- Mn3Pt (Pm-3n): DFT (LDA) (remark: not the ground state) magnetization M 0.15 μ_B/atom
- Cd3N2 (P-3m1): PET-OMAD-S (machine-learned potential) V/N 14.9 Å³/atom
- GdCdAsO (P4/nmm, no. 129), under biaxial strain of -1.6% in the (001) plane: r2SCANh magnetization M 1.75 μ_B/atom
- In2Rh (I4/mcm, no. 140): SevenNet-0 (machine-learned potential) E_form -0.39 eV per atom
- indium tantalate (InTaO4) (Cmcm, no. 63): DFT-HSE06 V/N 15.0 Å³/atom; vs experiment: InTaO4 (P2/c): volume 11.98 Å³/atom (diffraction)
- Tl2NbO3F (I4mm, no. 107): DFT-HSE06 V/N 17.5 Å³/atom
- Ca2In (Pnma, no. 62), under biaxial strain of +1% in the (001) plane: DFT-PBEsol calculated band gap E_g 0.00 eV
- Ba3La6CoNi2 (P-31m, no. 162): DFT-PBEsol lowest q = 0 optical phonon frequency ν_opt (minus sign if imaginary) 11.22 cm^-1
- Sc6In2CN (P4/mmm, no. 123): DFT-r2SCAN V/N 18.3 Å³/atom
- SnGe2C3Si2 (P1), +1.2% biaxial strain in the (001) plane: DFT-PBEsol V/N 14.5 Å³/atom
- α-lithium nitride, +2% biaxial strain in (0001), no Poisson relaxation: DFT-r2SCAN average high-frequency dielectric constant 5.128, polarization-averaged long-wavelength refractive index 2.265; vs experiment: unstrained Li3N (P6/mmm): refractive index 2.12 (at 589 nm, only one index listed)
- Hg6S4SeTe (P3m1, no. 156), under uniaxial strain of -3% in the [11-20] direction, other dimensions fixed: PBE0 (remark: doubtful) calculated band gap E_g 0.76 eV
- Na2MgSnSSe3 (Cm, no. 8): MS0 effective mass of electrons 0.31 mₑ
- Cu2CdSnTe4 (I-42m, no. 121), under uniaxial strain of +3% in the [100] direction, other dimensions fixed: DFT-HSE06 calculated lowest direct band-gap energy E_dir 0.555 eV
- Pd4Cu5 (C2/m, no. 12): DFT-PBEsol E_form -0.09 eV per atom
- Mg3Zn3Se4Te2 (P3m1, no. 156): EV93 effective mass of electrons 0.19 mₑ
- Ti2Ta2Ru2Co3Ni3 (Cm, no. 8): DFT-r2SCAN electronic density of states near the Fermi level (within about 0.4 eV) 1.108 states/eV per atom
- calcium silicon nitride (CaSiN2) (I-42d, no. 122): SCAN+rVV10 E_form -1.53 eV per atom
- Sn3Si7 (Cm, no. 8): PET-OMat-S (machine-learned potential) lowest q = 0 optical phonon frequency ν_opt (minus sign if imaginary) 64.81 cm^-1
- KSc2NbO6 (R3, no. 146): MACE-MPA-0 (machine-learned potential) stiffness matrix element C44 41.64 GPa, ν_H 0.291, polycrystalline P-wave velocity 6.745 km s⁻¹, S-wave velocity of the polycrystalline material 3.663 km s⁻¹, θ_D from the mean sound velocity 514.1 K
- Ca2MgSi2S7 (P-421m, no. 113): DFT-PBEsol effective mass of electrons 0.59 mₑ
- Ta2Te3 (C2/m, no. 12), under biaxial strain of +0.5% in the (001) plane: rev-vdW-DF2 electronic density of states near the Fermi level (within about 0.2 eV) 0.458 states/eV per atom, strain-induced change in total energy 0.289 meV per atom, avg. in-plane stress (+ = tension) 0.420 GPa
- Bi2Pb2O7 (Fd-3m, no. 227): r2SCANh calculated band gap E_g 2.95 eV
- RhCo5Ir3 (Imm2, no. 44): DFT-r2SCAN magnetization M 1.29 μ_B/atom
- SnPtSe4 (C2/m, no. 12): DFT (LDA) V/N 22.3 Å³/atom
- HfNbSeTe3 (Pm, no. 6): r2SCAN+rVV10 E_form -0.84 eV per atom
- CoNi5Te8 (F-43m, no. 216): mBEEF electronic density of states near the Fermi level (within about 0.4 eV) 0.592 states/eV per atom
- zinc-blende gallium(III) nitride (F-43m, no. 216), +0.8% uniaxial strain parallel to [110]: DFT-r2SCAN hole eff. mass (directional harmonic avg.) 0.374 mₑ, strain-induced change in total energy 0.636 meV per atom, longitudinal stress in uniaxial tension (+) or compression (−) 2.297 GPa; vs experiment: unstrained GaN (hexagonal, P63mc): hole mass 0.8 m_e (300 K)
- Co8Ag (I4/mmm, no. 139): EAM (force field) stiffness matrix element C44 85.77 GPa, ν_H 0.351, polycrystalline P-wave velocity 5.104 km s⁻¹, S-wave velocity of the polycrystalline material 2.443 km s⁻¹, θ_D from the mean sound velocity 357.8 K
- Rb2LiAlH6 (Fm-3m): DFT-r2SCAN strong-absorption edge at α = 10 × 10⁴ cm⁻¹ 5.389 eV, 589 nm reflectivity 9.598 %, n at 589 nm 1.898, k at 589 nm 0.000, n at 193 nm 2.354, k at 193 nm 1.672
- CoCu7 (P2/m, no. 10): DFT-PBEsol calculated band gap E_g 0.00 eV
- Pt6CuSb (P4/mmm, no. 123), ordered P4/mmm structure with 33% unlike-atom pairs: DFT-PBEsol electronic density of states near the Fermi level (within about 0.4 eV) 0.753 states/eV per atom, energy relative to the ordered Fm-3m structure -8.730 meV per atom